formula, symmetry, case, functional, remark, result, observed
Na2BaS2, P-3m1, -, HSE06, -, calculated band-gap energy 4.1 eV, -
Mg3Ni3MnO8, No. 166, -, r²SCAN+U, -, calculated min. direct gap 2.84 eV, -
LuRuGe, P-62m, (10-12) surface, r2SCAN, -, workfunction 3.6 eV, -
tetragonal Fe2B, I4/mcm, -, r2SCAN, -, E_form -0.2 eV per atom, formation enthalpy -71.2 kJ/mol (tetragonal)
perovskite LaErO3, -, -, HSE06, -, density 7.91 g/cm3; decomposition energy (negative if stable) 21 meV/atom, -
SbI (antimony monoiodide), No. 12, (101)-oriented surface, r²SCAN+rVV10, -, specific surface energy 0.1 J m⁻², -
Fe4Co5, No. 139, -, r2SCAN, not an altermagnet, maximum spin polarization of the current over all directions 0.00 %; maximum altermagnetic splitting ΔE_max 0.00 eV; mean altermagnetic band splitting 0.000 eV, -
2H-carborundum, No. 186, -, r²SCAN+rVV10, -, volume 10 A^3/atom, volume 10.34 Å³/atom (diffraction)
Fe15GaGe4, P4/mmm, -, r2SCAN, -, E_form -0.1 eV per atom, -
Nb3AlC, No. 63, -, r2SCAN, -, magnetic moment per atom 0.0 μB/atom, -
monoclinic sulfur(VI) fluoride(310) surface, -, -, r²SCAN+rVV10, -, specific surface energy 0.1 J m⁻², -
MnGa2, No. 123, -, r2SCAN, -, max. atomic moment 2.53 μB; μ_0M_s 0.00 T; unsigned degree of spin polarisation at E_F 0.00 %; energy of the lowest non-ferromagnetic order relative to the ferromagnetic state -30 meV per magnetic atom, -